Crystal & Symmetry & Case & Theory & Remark & Result & expt. \\
\hline
tetragonal CdP$_2$ (cadmium diphosphide) & I4$_1$22, tetragonal & shear strain of +3% between the [110] and [001] directions & r²SCAN & - & hole mass (harmonic mean over directions) 0.541 m_e; energy relative to the unstrained cell 2.645 meV/atom; shear stress 1.256 GPa & - \\
rhombohedral Sc$_4$GaN$_5$ & R$\bar{3}$m, rhombohedral & - & DFT-LDA & doubtful: the gap is so narrow that the bands may be inverted & hole mass (harmonic mean over directions) 0.640 m_e & - \\
trigonal In$_3$GaSe$_4$ & P3m1, trigonal & - & PBE+D3(BJ) & doubtful: the gap is so narrow that the bands may be inverted & hole mass (harmonic mean over directions) 0.106 m_e & - \\
monoclinic Li$_4$ScNbN$_4$ & P2/m, monoclinic & uniaxial [100] strain of -3% & GGA-PBE & - & hole mass (harmonic mean over directions) 0.463 m_e & - \\
B2Al2P3As & Amm2 & - & revPBE+D3(BJ) & - & hole mass (harmonic mean over directions) 0.292 m_e & - \\
monoclinic Sc$_2$GeSiO$_7$ & Cm, monoclinic & - & GGA-PBE & doubtful & hole mass (harmonic mean over directions) 3.063 m_e & - \\
trigonal Sc$_2$AlN$_3$ & P$\bar{3}$m1, trigonal & uniaxial [0001] strain of +2.4% & GLLB-SC & - & hole mass (harmonic mean over directions) 0.518 m_e & - \\
monoclinic WMo$_3$O$_{12}$ & Pm, monoclinic & uniaxial [100] strain of -1.2% & GGA-PBEsol & - & hole mass (harmonic mean over directions) 1.695 m_e & - \\
Cd7ZnSe8 & P3m1 & - & GGA-PBEsol & - & hole mass (harmonic mean over directions) 0.164 m_e & - \\
tetragonal HfZrO$_4$ (HZO) & P$\bar{4}$m2, tetragonal & pressure: 6 GPa & rev-vdW-DF2 & doubtful & hole mass (harmonic mean over directions) 1.649 m_e & - \\
trigonal Mo$_4$S$_4$Se$_3$Te & P3m1, trigonal & - & GFN1-xTB (tight binding) & doubtful: it relaxed to a cell whose proportions differ from the given one's by over 8% & hole mass (harmonic mean over directions) 0.979 m_e; shear modulus (Hill average) 27.65 GPa; Young's modulus (Hill average) 70.52 GPa; elastic constant C11 141.5 GPa; elastic constant C12 25.94 GPa & - \\
tetragonal HfO$_2$ (hafnium oxide) & P4$_2$/nmc, tetragonal & pressure: 8 GPa & BLYP & - & hole mass (harmonic mean over directions) 1.201 m_e & - \\
rhombohedral La$_2$ScFeO$_6$ & R$\bar{3}$, rhombohedral & - & mBJ & doubtful & hole mass (harmonic mean over directions) 1.220 m_e & - \\
BaSi6N8 & Imm2 & +1% biaxial strain in the (100) plane, other dimensions held & GGA-PBE & - & hole mass (harmonic mean over directions) 1.670 m_e; energy relative to the unstrained cell 2.873 meV/atom; mean in-plane stress, positive in tension 3.898 GPa & - \\
tetragonal HfTiSi$_2$O$_8$ & I$\bar{4}$m2, tetragonal & lattice parameters set to HfZrSi$_2$O$_8$ values & GGA-PBE & - & hole mass (harmonic mean over directions) 2.362 m_e & - \\
monoclinic Y$_2$GeSiO$_7$ & Cm, monoclinic & biaxially strained by -1% in the (001) plane & WC & - & hole mass (harmonic mean over directions) 3.140 m_e & - \\
orthorhombic cesium lead bromide & Pnma, orthorhombic & under uniaxial strain of +2% in the [100] direction, other dimensions fixed & GGA-PBE & - & hole mass (harmonic mean over directions) 1.638 m_e & unstrained CsPbBr3 (Pnma): hole mass 0.24 m_e (single crystal, angle-resolved photoelectron spectroscopy) \\
monoclinic Ga$_2$Al$_3$P$_3$As$_2$ & Cm, monoclinic & biaxially strained by -3% in the (100) plane & GGA-PBE & - & hole mass (harmonic mean over directions) 0.249 m_e; energy relative to the unstrained cell 20.18 meV/atom; mean in-plane stress, positive in tension -5.000 GPa & - \\
orthorhombic WMo$_3$S$_8$ & Cmcm, orthorhombic & - & PBE+D3(BJ) & - & hole mass (harmonic mean over directions) 0.700 m_e; energy relative to the Pmm2 order -0.568 meV/atom & - \\
GeSi5N8 & I-4 & +3% biaxial strain in the (001) plane & GGA-PBE & doubtful & hole mass (harmonic mean over directions) 1.436 m_e; energy relative to the unstrained cell 19.28 meV/atom & - \\
tetragonal SrCaTe$_2$ & P4/mmm, tetragonal & - & WC & - & hole mass (harmonic mean over directions) 0.323 m_e & - \\
In4Se3S & P-6m2 & - & PBE+D3(BJ) & - & hole mass (harmonic mean over directions) 0.131 m_e; energy relative to the P3m1 order with 17% unlike pairs 0.048 meV/atom & - \\
orthorhombic BaHfSn$_2$O$_7$ & Imma, orthorhombic & - & r²SCAN & - & hole mass (harmonic mean over directions) 0.993 m_e & - \\
orthorhombic Al$_3$B$_5$N$_8$ & Pmm2, orthorhombic & - & vdW-DF-cx & doubtful & hole mass (harmonic mean over directions) 1.249 m_e & - \\
MgGeO2 & P4mm & - & DFT-LDA & doubtful & hole mass (harmonic mean over directions) 1.545 m_e & - \\
trigonal Ga$_5$Al$_3$Se$_8$ & P3m1, trigonal & - & PBE+D2 & - & hole mass (harmonic mean over directions) 0.305 m_e & - \\
ScTlMo2O8 & P-3m1 & -1.2% uniaxial strain along [0001] & GGA-PBEsol & - & hole mass (harmonic mean over directions) 1.186 m_e; energy relative to the unstrained cell 0.412 meV/atom; uniaxial stress, positive in tension -0.419 GPa & - \\
monoclinic SnZnSi$_2$O$_6$ & C2/c, monoclinic & biaxially strained by +1.5% in the (100) plane & rSCAN & - & hole mass (harmonic mean over directions) 4.285 m_e & - \\
Ca3SO6 & Cmcm & at 2 GPa & rSCAN & doubtful & hole mass (harmonic mean over directions) 1.553 m_e & - \\
In2AlN3 & Immm & on the lattice of Sc2AlN3 & GGA-PBEsol & - & hole mass (harmonic mean over directions) 0.523 m_e; shear modulus (Hill average) 158.1 GPa; Young's modulus (Hill average) 401.3 GPa; Poisson's ratio (Hill average) 0.269; longitudinal speed of sound in a polycrystal 7.893 km/s & - \\
orthorhombic Sr$_2$ScNbO$_6$ & Amm2, orthorhombic & biaxially strained by +1.5% in the (010) plane & GGA-PBEsol & doubtful & hole mass (harmonic mean over directions) 1.481 m_e & - \\
trigonal SnSi$_4$C$_5$ & P3m1, trigonal & - & GGA-PBEsol & - & hole mass (harmonic mean over directions) 0.602 m_e; shear modulus (Hill average) 152.0 GPa; Young's modulus (Hill average) 363.1 GPa; elastic constant C11 421.3 GPa; elastic constant C12 100.1 GPa & - \\